compound, symmetry, system, method, remark, result, observed
TiTe3O8, Ia-3, no spin, HSE06 hybrid DFT, -, E_f -1.52 eV atom⁻¹, -
Li2ThP2, P-3m1, -, r2SCAN meta-GGA, -, magnetization M 0.00 μ_B/atom, -
LaSi2Zr2, Cmmm, -, r2SCAN meta-GGA, -, maximum zone-center phonon frequency without the nonanalytic correction 373 cm-1; frequency of the lowest-lying optical mode 87 cm-1; frequency of La vibrating in phase with its periodic images 90 cm-1, -
RbLiSe, P4/nmm, -, HSE06 hybrid DFT, -, calculated minimum direct band gap 3.44 eV, -
Cu4DyIn, F-43m, -, r2SCAN meta-GGA, -, volume per atom 15.3 Å³ per atom, -
Al2SrZn2, I4/mmm, -, "r2SCAN+rVV10, for the best-conducting or the mean polarisation", -, lowest plasmon resonance energy (max-conductivity or avg. polarization) 12.72 eV, -
LiMg2Ru, Fm-3m, -, "r2SCAN, from the optical spectrum", -, Drude plasma frequency 4.55 eV, -
CsHgScI6, F-43m, -, "r2SCAN+rVV10, averaged at 300 K", -, ⟨m_h*⟩ 1.21 m_0, -
CaS2Sn, R-3m, -, r2SCAN+rVV10, -, E_f -1.41 eV atom⁻¹, -
Co2MoP3, P-6m2, -, r2SCAN meta-GGA, -, density ρ 6.73 g/cc; formation energy ΔE_cp relative to the most competing phases 26 meV per atom; cohesive energy per atom 4.76 eV atom⁻¹; DOS(E_F) 0.37 per eV per atom, -
Ag3KSe2, P-3m1, -, "an independent-particle absorption spectrum (r2SCAN, shifted to HSE06's gap)", -, ion-clamped dielectric constant within the independent-particle approximation (IPA) 5.38; zero-frequency birefringence at the independent-particle level 0.033; static refractive index in the independent-particle approximation 2.32; polarization anisotropy of the absorption onset 0.62 eV; calculated offset of the absorption edge above E_g 0.40 eV, -
Ge3Na2P3, C2/m, -, r2SCAN meta-GGA, -, "isotropic average of the lattice thermal conductivity tensor at 300 K without isotopic disorder (phonon Boltzmann equation, r2SCAN meta-GGA) 1.64 W/(m·K); Γ_4ph/Γ_total of heat-carrying phonons at 300 K (r2SCAN, BTE) 20 %", -
phenakite (beryllium silicate), -, -, r2SCAN meta-GGA, -, calculated minimum direct band gap 6.74 eV, "band gap 8.5 eV (single crystal, 300 K, estimate from VUV reflection and luminescence excitation spectra)"
ε-cadmium iodate, -, -, r2SCAN meta-GGA, -, volume per atom 15.2 Å³ per atom, Cd(IO3)2 (P212121): volume 15.86 Å³/atom (diffraction)
Ba3LuO9Sb2, Immm, "gap: G0W0, wavelength: 311, thickness: 500", r2SCAN meta-GGA, -, calculated E_P at the smallest direct gap 1.85 eV, -
K2NaBP2, Immm, -, r2SCAN+rVV10, -, E_f -0.48 eV atom⁻¹, -
GeLi2PbS4, P4122, -, r2SCAN meta-GGA, -, optical dielectric constant 11.90; frequency of the lowest-lying optical mode 40 cm-1; ω_max(Γ) with LO–TO splitting 339 cm-1; largest principal refractive index 3.65; ⟨Z*⟩(Ge) 5.68 e, -
BaMgBi2, I4/mmm, "wavelength: 633, thickness: 10", "r2SCAN, for the best-conducting or the mean polarisation", -, lowest plasmon resonance energy (max-conductivity or avg. polarization) 1.64 eV, -
BiBr2O2Sc, Pmma, -, r2SCAN+rVV10, -, "hole effective mass in the heaviest direction 37.13 m_0; VB1–VB2 splitting at the VBM 0.10 eV; minimum energy separation to the next conduction band for states near the CBM 0.04 eV; minimum energy spacing between the highest and second-highest valence bands near the band edge 0.00 eV; average effective mass of the heavier carrier 1.06 m_0; mean effective mass ratio max(m_e*, m_h*)/min(m_e*, m_h*) 1.37", -
O4PaSb, I41/amd, -, r2SCAN meta-GGA, without LO-TO splitting, highest phonon wavenumber at q = 0 (without LO–TO splitting) 642 cm-1, -
Lu2B2N, R-3m, no spin, r2SCAN meta-GGA, -, E_f -1.24 eV atom⁻¹, -
rhombohedral perovskite CuLaO3, -, -, r2SCAN meta-GGA, -, magnetization M 0.00 μ_B/atom, -
nickel trifluoride, R-3, -, r2SCAN+U, -, max. atomic moment 1.68 Bohr magnetons; spontaneous magnetization 0.27 T; energy advantage of parallel spin alignment over the best alternative arrangement 10 meV per magnetic atom, -
B3ClNb2, Cmcm, -, r2SCAN+rVV10, -, charge-current spin polarization P_j (majority spin positive) 0.0 %; root-mean-square Fermi speed ⟨v_F²⟩^(1/2) 5.33 10⁵ m/s; lowest plasma frequency ω_p along any direction 0.44 eV; ρ_0λ 16.6 10⁻¹⁶ Ω m²; ρ × λ (best axis) 11.1 10⁻¹⁶ Ω m²; ρλ along the worst axis 657.6 10⁻¹⁶ Ω m², -